Computed values

Task: estimate the GGA-PBE result for rubidium potassium manganese fluoride (RbKMnF4) in #107 (biaxial ε∥ = +3%, (100) plane).
Answer: cell length c 14.13 Å, mass density 3.228 g cm⁻³, mean nearest-neighbour distance 2.345 Å, minimum distance from F to its nearest neighbors 2.107 Å, longest F–neighbour distance in the first coordination sphere 2.209 Å and ε⊥ (normal to the (100) plane) -1.719 %

Q: What does GGA-PBEsol give for tetragonal perovskite PTO (biaxial ε∥ = -0.75%, (100) plane)?
A: The cell length c is 4.178 Å, the mass density is 8.041 g cm⁻³, the mean nearest-neighbour distance is 1.996 Å, the minimum distance from Ti to its nearest neighbors is 1.777 Å and the longest Ti–neighbour distance in the first coordination sphere is 1.977 Å.
As measured, unstrained PbTiO3 (P4mm) has a density of 7.96 g/cm³. As measured, unstrained PbTiO3 (tetragonal, P4mm) has a = 3.904, c = 4.151 Å.

Q: What does GGA-PBE give for gallium aluminum oxide (GaAlO3) in #148 (biaxial ε∥ = -2.4%, (10-10) plane)?
A: The cell length c is 13.09 Å, the mass density is 5.262 g cm⁻³, the mean nearest-neighbour distance is 1.874 Å, the minimum distance from Al to its nearest neighbors is 1.851 Å, the longest Al–neighbour distance in the first coordination sphere is 1.987 Å and the ε⊥ (normal to the (10-10) plane) is 1.749 %.

Task: estimate the GGA-PBE result for zircon-type cerium vanadate (biaxial ε∥ = +0.8%, (100) plane).
Answer: cell length c 6.527 Å, mass density 4.759 g cm⁻³, mean nearest-neighbour distance 1.849 Å, minimum distance from Ce to its nearest neighbors 2.396 Å, longest Ce–neighbour distance in the first coordination sphere 2.536 Å and ε⊥ (normal to the (100) plane) -0.412 %
In the lab, unstrained CeVO4 (I41/amd) shows a = 7.399, c = 6.496 Å (300 K, powder XRD). In the lab, unstrained CeVO4 (kusuite, tetragonal, I41/amd) shows a density of 4.76 g/cm³.

Q: What does GGA-PBEsol give for WP in I41md (+2% uniaxial strain along [100])?
A: The cell length c is 11.03 Å, the mass density is 12.39 g cm⁻³, the mean nearest-neighbour distance is 2.456 Å, the minimum distance from W to its nearest neighbors is 2.455 Å, the longest W–neighbour distance in the first coordination sphere is 2.466 Å and the average strain perpendicular to the loading direction is -0.671 %.
Measurements on unstrained WP (MnP-type, Pnma) find a density of 12.3 g/cm³.

Task: estimate the GGA-PBE result for SnSiGe2 in P-4m2 (+0.75% biaxial strain in the (100) plane).
Answer: cell length c 5.978 Å, mass density 4.676 g cm⁻³, mean nearest-neighbour distance 2.522 Å, minimum distance from Ge to its nearest neighbors 2.476 Å, longest Ge–neighbour distance in the first coordination sphere 2.654 Å and ε⊥ (normal to the (100) plane) -0.382 %

Q: What does PBE+D3(BJ) give for InGaO2 in P4mm (remark: doubtful)?
A: The cell length c is 4.449 Å and the ⟨dNN⟩ (In site, 4-fold coordination) is 2.232 Å.

Q: What does GGA-PBEsol give for LuTaO4 in P-4m2 (remark: doubtful)?
A: The cell length c is 5.226 Å, the mean nearest-neighbour distance is 2.067 Å and the longest O–neighbour distance in the first coordination sphere is 2.537 Å.

Q: What does GGA-PBE give for scandium indium hafnium nitride (Sc2InHf2N5) in #166 ([11-20] axis strained uniaxially by -2%)?
A: The cell length c is 43.54 Å, the mass density is 8.088 g cm⁻³, the mean nearest-neighbour distance is 2.255 Å, the minimum distance from Sc to its nearest neighbors is 2.251 Å, the longest Sc–neighbour distance in the first coordination sphere is 2.293 Å and the average strain perpendicular to the loading direction is 0.417 %.

Q: What does r²SCAN give for calcium zinc oxide (CaZn3O4) in #121 ([100] axis strained uniaxially by +1%)?
A: The cell length c is 9.036 Å, the mass density is 4.773 g cm⁻³, the mean nearest-neighbour distance is 2.010 Å, the minimum distance from Zn to its nearest neighbors is 1.974 Å and the longest Zn–neighbour distance in the first coordination sphere is 1.994 Å.

Task: estimate the PBE+D3(BJ) result for gold bismuth hydride (AuBiH4) in #65 (at a pressure of 4.5 GPa) (remark: doubtful).
Answer: cell length c 3.284 Å and mean nearest-neighbour distance 1.876 Å

Task: estimate the r²SCAN result for niobium molybdenum nitride (NbMo2N3) in #187 (biaxial ε∥ = +1%, (10-10) plane).
Answer: cell length c 17.36 Å, mass density 8.704 g cm⁻³, mean nearest-neighbour distance 2.197 Å, minimum distance from Nb to its nearest neighbors 2.222 Å, longest Nb–neighbour distance in the first coordination sphere 2.235 Å and ε⊥ (normal to the (10-10) plane) -0.816 %

Q: What does GGA-PBE give for AlB2-type zirconium diboride ([11-20] axis strained uniaxially by +3.6%)?
A: The cell length c is 3.512 Å, the mass density is 5.923 g cm⁻³, the mean nearest-neighbour distance is 2.059 Å, the minimum distance from Zr to its nearest neighbors is 2.539 Å, the longest Zr–neighbour distance in the first coordination sphere is 2.571 Å and the average strain perpendicular to the loading direction is -0.527 %.
In the lab, unstrained ZrB2 (C32, P6/mmm) shows a = 3.169, c = 3.532 Å. In the lab, unstrained ZrB2 (P6/mmm) shows a density of 6.085 g/cm³.

Task: estimate the GGA-PBE result for InGa2Al3N6 in P3m1 (-1.6% biaxial strain in the (10-10) plane).
Answer: cell length c 15.56 Å, mass density 4.998 g cm⁻³, mean nearest-neighbour distance 1.920 Å, minimum distance from Ga to its nearest neighbors 1.956 Å, longest Ga–neighbour distance in the first coordination sphere 1.969 Å and ε⊥ (normal to the (10-10) plane) 1.058 %

Q: What does r²SCAN give for strontium iron tantalum oxide (Sr2FeTaO6) in #123 ([100] axis strained uniaxially by -1.6%)?
A: The cell length c is 8.141 Å, the mass density is 6.690 g cm⁻³, the mean nearest-neighbour distance is 2.097 Å, the minimum distance from O to its nearest neighbors is 1.949 Å, the longest O–neighbour distance in the first coordination sphere is 2.108 Å and the average strain perpendicular to the loading direction is 0.404 %.

Q: What does GGA-PBEsol give for hafnium tantalum carbide (HfTaC2) in #115 (biaxial ε∥ = -1%, (100) plane)?
A: The cell length c is 4.865 Å, the mass density is 11.02 g cm⁻³, the mean nearest-neighbour distance is 2.087 Å, the minimum distance from Ta to its nearest neighbors is 2.064 Å, the longest Ta–neighbour distance in the first coordination sphere is 2.073 Å and the ε⊥ (normal to the (100) plane) is 1.013 %.
In experiments on unstrained Ta0.5Hf0.5C (alloy, rock salt, Fm-3m), the density is 13.6 g/cm³ (X-ray diffraction).

Q: What does rev-vdW-DF2 give for BiTaTe4 in P-6m2 (-0.75% uniaxial strain along [11-20])?
A: The cell length c is 14.72 Å, the mass density is 8.339 g cm⁻³, the mean nearest-neighbour distance is 2.977 Å, the minimum distance from Bi to its nearest neighbors is 3.135 Å, the longest Bi–neighbour distance in the first coordination sphere is 3.138 Å and the average strain perpendicular to the loading direction is 0.183 %.

Q: What does GGA-PBE give for MoN in P63/mmc (+0.8% biaxial strain in the (10-10) plane)?
A: The cell length c is 11.49 Å, the mass density is 8.953 g cm⁻³, the mean nearest-neighbour distance is 2.168 Å, the minimum distance from Mo to its nearest neighbors is 2.150 Å, the longest Mo–neighbour distance in the first coordination sphere is 2.226 Å and the ε⊥ (normal to the (10-10) plane) is -0.526 %.
Experiment gives unstrained MoN (hexagonal) a density of 9.18 g/cm³ (theoretical (full) density).

Q: What does GGA-PBEsol give for AgInTe2 (silver indium telluride) in #160 (biaxial ε∥ = -0.8%, (11-20) plane)?
A: The cell length c is 19.18 Å, the mass density is 7.499 g cm⁻³, the mean nearest-neighbour distance is 2.845 Å, the minimum distance from Te to its nearest neighbors is 2.759 Å, the longest Te–neighbour distance in the first coordination sphere is 2.970 Å and the ε⊥ (normal to the (11-20) plane) is 1.110 %.
Experimentally, unstrained AgInTe2 (chalcopyrite, I-42d) has a density of 6.12 g/cm³ (X-ray).

Q: What does GGA-PBEsol give for defect chalcopyrite cadmium thiogallate ([100] axis strained uniaxially by -1.5%)?
A: The cell length c is 10.35 Å, the mass density is 4.054 g cm⁻³, the mean nearest-neighbour distance is 2.333 Å, the minimum distance from Cd to its nearest neighbors is 2.510 Å, the longest Cd–neighbour distance in the first coordination sphere is 2.513 Å and the average strain perpendicular to the loading direction is 0.507 %.
As measured, unstrained CdGa2S4 (I-4) has a = 5.576, c = 10.074 Å (diffraction). As measured, unstrained CdGa2S4 (defect chalcopyrite, I-4) has a density of 4.03 g/cm³.

Q: What does GGA-PBEsol give for yttrium scandium aluminum nitride (YScAlN3) in #156 (biaxial ε∥ = -1.6%, (10-10) plane)?
A: The cell length c is 7.577 Å, the mass density is 5.101 g cm⁻³, the mean nearest-neighbour distance is 2.176 Å, the minimum distance from Al to its nearest neighbors is 2.102 Å, the longest Al–neighbour distance in the first coordination sphere is 2.206 Å and the ε⊥ (normal to the (10-10) plane) is 1.165 %.

Q: What does GGA-PBE give for calcium cadmium fluoride (CaCdF4) in #123 (biaxial ε∥ = -0.8%, (100) plane)?
A: The cell length c is 5.450 Å, the mass density is 4.609 g cm⁻³, the mean nearest-neighbour distance is 2.363 Å, the minimum distance from F to its nearest neighbors is 2.363 Å, the longest F–neighbour distance in the first coordination sphere is 2.384 Å and the ε⊥ (normal to the (100) plane) is 0.837 %.

Task: estimate the GGA-PBEsol result for ordered CdSe0.5S0.5 in #115 ([100] axis strained uniaxially by -1%).
Answer: cell length c 6.005 Å, mass density 5.283 g cm⁻³, mean nearest-neighbour distance 2.558 Å, minimum distance from Cd to its nearest neighbors 2.536 Å, longest Cd–neighbour distance in the first coordination sphere 2.622 Å and average strain perpendicular to the loading direction 0.365 %

Task: estimate the r²SCAN result for D022 Pd3Nb in #139 (biaxial ε∥ = +0.8%, (100) plane).
Answer: cell length c 8.093 Å, mass density 11.12 g cm⁻³, mean nearest-neighbour distance 2.758 Å, minimum distance from Nb to its nearest neighbors 2.758 Å, longest Nb–neighbour distance in the first coordination sphere 2.827 Å and ε⊥ (normal to the (100) plane) -1.008 %
In the lab, unstrained Pd3Nb (I4/mmm) shows a = 3.87, c = 7.96 Å (diffraction).

Task: estimate the r²SCAN result for CsLi3S2 in P-3m1 (-1% biaxial strain in the (0001) plane) (remark: doubtful).
Answer: cell length c 6.417 Å

Task: estimate the GGA-PBEsol result for LiInTe2 (lithium indium telluride) in #160 (remark: doubtful).
Answer: cell length c 21.70 Å

Task: estimate the GGA-PBEsol result for copper indium gold sulfide (Cu6InAuS4) in #148 (biaxial ε∥ = -1%, (10-10) plane).
Answer: cell length c 20.12 Å

Q: What does PBE+D3(BJ) give for Sb2Te3 (antimony(III) telluride) in #166 ([11-20] axis strained uniaxially by -1.5%)?
A: The cell length c is 29.99 Å, the mass density is 6.648 g cm⁻³, the mean nearest-neighbour distance is 3.027 Å, the minimum distance from Sb to its nearest neighbors is 2.997 Å, the longest Sb–neighbour distance in the first coordination sphere is 3.149 Å and the average strain perpendicular to the loading direction is 0.498 %.
Experimentally, unstrained Sb2Te3 (R-3m) has a density of 6.44 g/cm³ (298 K). Experimentally, unstrained Sb2Te3 (hexagonal, R-3m) has a = 4.25, c = 30.48 Å.

Task: estimate the GGA-PBEsol result for Tl2Cs2BrCl5 in #107 ([100] axis strained uniaxially by -3.6%).
Answer: cell length c 11.33 Å, mass density 4.509 g cm⁻³, mean nearest-neighbour distance 2.872 Å, minimum distance from Tl to its nearest neighbors 2.599 Å, longest Tl–neighbour distance in the first coordination sphere 3.058 Å and average strain perpendicular to the loading direction 1.510 %

Q: What does GGA-PBE give for CoPdF4 in Cmmm (remark: doubtful)?
A: The cell length c is 3.251 Å.

Task: estimate the GGA-PBE result for ordered Cd0.6Zn0.4S in #160 ([11-20] axis strained uniaxially by +1%).
Answer: cell length c 49.99 Å, mass density 4.395 g cm⁻³, mean nearest-neighbour distance 2.452 Å, minimum distance from Zn to its nearest neighbors 2.348 Å, longest Zn–neighbour distance in the first coordination sphere 2.448 Å and average strain perpendicular to the loading direction -0.320 %

Q: What does PBE+D3(BJ) give for I-gold(I) bromide (biaxial ε∥ = -1.5%, (001) plane) (remark: doubtful)?
A: The cell length c is 9.248 Å, the mean nearest-neighbour distance is 2.455 Å, the minimum distance from Au to its nearest neighbors is 2.455 Å and the longest Au–neighbour distance in the first coordination sphere is 2.455 Å.
Experiment gives unstrained AuBr (I41/amd) a = 6.94, c = 9.252 Å (diffraction).